DFT results

AlB2-type chromium diboride by DFT-LDA => atomic volume 7.2 Å³ per atom; vs observed: volume = 7.82 Å³/atom (diffraction)
MgB4 in Pnma by r²SCAN+D4 => atomic volume 8.8 Å³ per atom; vs observed: volume = 9.04 Å³/atom (diffraction)
AuGa2 in Fm-3m, on the r2SCAN structure by RPA => bulk modulus 88 GPa
Sr₂CaWO₆ in P2₁/c by optB88-vdW => theoretical minimum direct energy gap 3.19 eV; vs observed: band gap = 3.51 eV (double perovskite, powder, optical gap quoted from earlier work)